{"compound": "Sr2Co2O5", "space_group": "Ima2", "method": "rev-vdW-DF2", "volume per atom [Å³ per atom]": 12.9, "experiment": "volume 13.36 Å³/atom (diffraction)"}
{"compound": "BN", "space_group": "F-43m", "method": "vdW-DF3-opt2", "remark": "without LO-TO splitting", "highest Γ-point phonon frequency [cm⁻¹]": 1035, "experiment": "highest zone-centre phonon 1056 cm⁻¹ (zinc blende (cubic), Raman scattering)"}